Simulation summary

Cd1 Mn1 O2 (space group R-3m), at p = 5 GPa by r2SCAN (remark: doubtful) => average DOS within approximately ±0.2 eV of the Fermi level 0.071 states/eV per atom, spin polarisation of the electronic states near the Fermi level 87.45 %
As1 Cl1 Fe1 Pd1 (space group Pmm2) by rev-vdW-DF2 => average DOS within approximately ±0.2 eV of the Fermi level 0.858 states/eV per atom, average Fermi velocity 1.968 10⁵ m/s, spin polarisation of the electronic states near the Fermi level -40.65 %, maximum local spin moment 2.767 Bohr magnetons
BaMnSb2 (space group I4/mmm), +2.4% biaxial strain in the (001) plane by PBE (remark: not the ground state) => average DOS within approximately ±0.2 eV of the Fermi level 0.708 states/eV per atom, spin polarisation of the electronic states near the Fermi level -11.96 %, maximum local spin moment 3.779 Bohr magnetons, ΔE vs. the undeformed cell 5.217 meV/atom, average in-plane stress (tensile positive) 1.046 GPa [expt.: BaMnSb2 (I4/mmm): ordered moment 3.95 μB (for Mn, at 4 K, by neutron diffraction, on a single crystal)]
ordered ZnS0.5Se0.5 (space group R-3m) by PBE+SOC => average DOS within approximately ±0.2 eV of the Fermi level 0.191 states/eV per atom, average Fermi velocity 4.001 10⁵ m/s
PtPdSi2 (space group Pmn21), +2.4% uniaxial strain along [100], other dimensions held by revPBE => average DOS within approximately ±0.2 eV of the Fermi level 0.255 states/eV per atom, ΔE vs. the undeformed cell 5.253 meV/atom, longitudinal stress in uniaxial tension (+) or compression (−) 4.458 GPa
Co2 Ge3 Pt2 Si1 (space group Pm) by r2SCAN (remark: doubtful) => average DOS within approximately ±0.2 eV of the Fermi level 0.196 states/eV per atom
Bi2 Ni1 Ru1 (space group P-3m1), (0001) biaxial strain, ε = -0.8% by PBE => average DOS within approximately ±0.2 eV of the Fermi level 0.693 states/eV per atom, ΔE vs. the undeformed cell 1.330 meV/atom, average in-plane stress (tensile positive) -1.243 GPa
PdAu2In (space group P3m1), at 8 GPa by r2SCAN => average DOS within approximately ±0.2 eV of the Fermi level 0.325 states/eV per atom, average Fermi velocity 8.271 10⁵ m/s
Cu5 La1 (space group P6/mmm), at the lattice parameters of LaIr5 by PBE => average DOS within approximately ±0.2 eV of the Fermi level 0.664 states/eV per atom
FeS (iron(II) sulfide) (space group P4/nmm) by r2SCAN+rVV10 => average DOS within approximately ±0.2 eV of the Fermi level 0.478 states/eV per atom, average Fermi velocity 3.390 10⁵ m/s
Ag1 Cu2 Ga1 (space group P4/mmm), (001) biaxial strain, ε = +2% by r2SCAN => average DOS within approximately ±0.2 eV of the Fermi level 0.259 states/eV per atom, average Fermi velocity 11.03 10⁵ m/s, average in-plane stress (tensile positive) 1.081 GPa
N3 Nb1 Ti2 (space group I4/mmm), +2.25% biaxial (001) strain at constant perpendicular cell length by r2SCAN => average DOS within approximately ±0.2 eV of the Fermi level 0.460 states/eV per atom, ΔE vs. the undeformed cell 21.68 meV/atom, average in-plane stress (tensile positive) 14.96 GPa